We ran HSE06+D3 on tetragonal lithium hydroxide (LiOH) [P4/nmm] and found that its maximum phonon frequency ω_max at Γ (HSE06, no NAC) is 3919 cm⁻¹, its fraction of the total IR intensity in the strongest line (HSE06) is 45 %, its IR intensity of the strongest mode (HSE06) is 470 km/mol per formula unit, its summed intensity of all IR-active modes per unit volume with the HSE06 hybrid functional is 42.42 km/mol per Å³ and its wavenumber of the most intense infrared band calculated with HSE06 is 339 cm⁻¹. As measured, it has a highest zone-centre phonon of 3678 cm⁻¹ (powder, infrared absorption).
When LaPdBi [F-43m] is calculated with HSE06, the maximum phonon frequency ω_max at Γ (HSE06, no NAC) is 129 cm⁻¹, the IR intensity of the strongest mode (HSE06) is 211 km/mol per formula unit, the summed intensity of all IR-active modes per unit volume with the HSE06 hybrid functional is 2.57 km/mol per Å³, the fraction of the total IR intensity in the strongest line (HSE06) is 100 % and the wavenumber of the most intense infrared band calculated with HSE06 is 129 cm⁻¹.
When monoclinic Cu2Ga2Te3Se [C2] is calculated with HSE06, the maximum phonon frequency ω_max at Γ (HSE06, no NAC) is 227 cm⁻¹, the IR intensity of the strongest mode (HSE06) is 315 km/mol per formula unit, the summed intensity of all IR-active modes per unit volume with the HSE06 hybrid functional is 4.97 km/mol per Å³, the fraction of the total IR intensity in the strongest line (HSE06) is 30 % and the wavenumber of the most intense infrared band calculated with HSE06 is 223 cm⁻¹.
We ran HSE06+D3 on cerussite (lead carbonate) [Pnma] and found that its maximum phonon frequency ω_max at Γ (HSE06, no NAC) is 1551 cm⁻¹, its fraction of the total IR intensity in the strongest line (HSE06) is 38 %, its IR intensity of the strongest mode (HSE06) is 1547 km/mol per formula unit, its summed intensity of all IR-active modes per unit volume with the HSE06 hybrid functional is 61.19 km/mol per Å³ and its wavenumber of the most intense infrared band calculated with HSE06 is 1461 cm⁻¹. Measurements on PbCO3 (Pnma) find a highest zone-centre phonon of 1477 cm⁻¹ (298 K, Raman spectroscopy).
When cubic NaLuCu6O8 [Pm-3] is calculated with HSE06, the maximum phonon frequency ω_max at Γ (HSE06, no NAC) is 611 cm⁻¹, the IR intensity of the strongest mode (HSE06) is 3677 km/mol per formula unit, the summed intensity of all IR-active modes per unit volume with the HSE06 hybrid functional is 44.43 km/mol per Å³ and the fraction of the total IR intensity in the strongest line (HSE06) is 49 %.
We ran HSE06 on tetragonal AgZn2InSe4 [I-42m] and found that its maximum phonon frequency ω_max at Γ (HSE06, no NAC) is 221 cm⁻¹, its HSE06 Raman efficiency of the most intense line between 150 and 450 cm⁻¹ is 782.1 10⁻⁹ per cm and steradian, its HSE06-calculated total Raman efficiency S_tot in the 150–450 cm⁻¹ window without LO lines is 1801.7 10⁻⁹ per cm and steradian and its Raman area ratio A_peak/A_total (strongest peak within 150–450 cm⁻¹ over full spectrum, HSE06) is 34 %.
When orthorhombic YInTe3 [Cmc21] is calculated with HSE06+D3, the maximum phonon frequency ω_max at Γ (HSE06, no NAC) is 200 cm⁻¹, the fraction of the total IR intensity in the strongest line (HSE06) is 34 %, the IR intensity of the strongest mode (HSE06) is 386 km/mol per formula unit and the summed intensity of all IR-active modes per unit volume with the HSE06 hybrid functional is 6.99 km/mol per Å³.
When tetragonal CsSmSe4 [P4/nbm] is calculated with HSE06, the maximum phonon frequency ω_max at Γ (HSE06, no NAC) is 275 cm⁻¹, the HSE06 differential Raman cross section per unit volume of the most intense peak above 50 cm⁻¹ is 4036.7 10⁻⁹ per cm and steradian, the sum of HSE06 scattering efficiencies of all Raman peaks above 50 cm⁻¹ excluding longitudinal optical phonons is 6566.1 10⁻⁹ per cm and steradian, the integrated intensity of the strongest Raman mode normalized to the total spectral area, calculated with HSE06 is 61 % and the wavenumber of the most intense Raman band calculated with HSE06 is 267 cm⁻¹.
When 3R-cuprous ferrite is calculated with HSE06, the maximum phonon frequency ω_max at Γ (HSE06, no NAC) is 697 cm⁻¹, the IR intensity of the strongest mode (HSE06) is 2027 km/mol per formula unit, the summed intensity of all IR-active modes per unit volume with the HSE06 hybrid functional is 58.95 km/mol per Å³, the fraction of the total IR intensity in the strongest line (HSE06) is 75 % and the wavenumber of the most intense infrared band calculated with HSE06 is 326 cm⁻¹. Experimentally, CuFeO2 (R-3m) has a highest zone-centre phonon of 692.3 cm⁻¹ (rhombohedral delafossite, single crystal, Raman spectroscopy).
We ran HSE06 on pseudobrookite-type cobalt dititanate and found that its maximum phonon frequency ω_max at Γ (HSE06, no NAC) is 793 cm⁻¹, its IR intensity of the strongest mode (HSE06) is 2828 km/mol per formula unit, its summed intensity of all IR-active modes per unit volume with the HSE06 hybrid functional is 124.82 km/mol per Å³, its fraction of the total IR intensity in the strongest line (HSE06) is 25 % and its wavenumber of the most intense infrared band calculated with HSE06 is 384 cm⁻¹.
When hexagonal zinc metatitanate is calculated with HSE06, the maximum phonon frequency ω_max at Γ (HSE06, no NAC) is 719 cm⁻¹, the IR intensity of the strongest mode (HSE06) is 1836 km/mol per formula unit, the summed intensity of all IR-active modes per unit volume with the HSE06 hybrid functional is 116.01 km/mol per Å³, the fraction of the total IR intensity in the strongest line (HSE06) is 31 % and the wavenumber of the most intense infrared band calculated with HSE06 is 287 cm⁻¹.
When hexagonal barium hydroxide iodide (Ba(OH)I) [P63mc] is calculated with HSE06+D3, the maximum phonon frequency ω_max at Γ (HSE06, no NAC) is 3775 cm⁻¹, the fraction of the total IR intensity in the strongest line (HSE06) is 40 %, the IR intensity of the strongest mode (HSE06) is 446 km/mol per formula unit and the summed intensity of all IR-active modes per unit volume with the HSE06 hybrid functional is 11.19 km/mol per Å³.
We ran HSE06 on cubic Mg2Hg2OF6 [Fd-3m] and found that its maximum phonon frequency ω_max at Γ (HSE06, no NAC) is 511 cm⁻¹, its HSE06 differential Raman cross section per unit volume of the most intense peak above 50 cm⁻¹ is 79.0 10⁻⁹ per cm and steradian, its sum of HSE06 scattering efficiencies of all Raman peaks above 50 cm⁻¹ excluding longitudinal optical phonons is 153.8 10⁻⁹ per cm and steradian, its integrated intensity of the strongest Raman mode normalized to the total spectral area, calculated with HSE06 is 51 % and its wavenumber of the most intense Raman band calculated with HSE06 is 230 cm⁻¹.
We ran HSE06+D3 on rhombohedral Cr2Nb2O11 [R-3m] and found that its maximum phonon frequency ω_max at Γ (HSE06, no NAC) is 1130 cm⁻¹.
When monoclinic BiSc3S6 [P21/m] is calculated with HSE06, the maximum phonon frequency ω_max at Γ (HSE06, no NAC) is 359 cm⁻¹, the IR intensity of the strongest mode (HSE06) is 1217 km/mol per formula unit, the summed intensity of all IR-active modes per unit volume with the HSE06 hybrid functional is 41.23 km/mol per Å³, the fraction of the total IR intensity in the strongest line (HSE06) is 14 % and the wavenumber of the most intense infrared band calculated with HSE06 is 169 cm⁻¹.
We ran HSE06+D3 on YInSe3 [Cmc21] and found that its maximum phonon frequency ω_max at Γ (HSE06, no NAC) is 235 cm⁻¹, its fraction of the total IR intensity in the strongest line (HSE06) is 26 %, its IR intensity of the strongest mode (HSE06) is 337 km/mol per formula unit, its summed intensity of all IR-active modes per unit volume with the HSE06 hybrid functional is 9.88 km/mol per Å³ and its wavenumber of the most intense infrared band calculated with HSE06 is 170 cm⁻¹.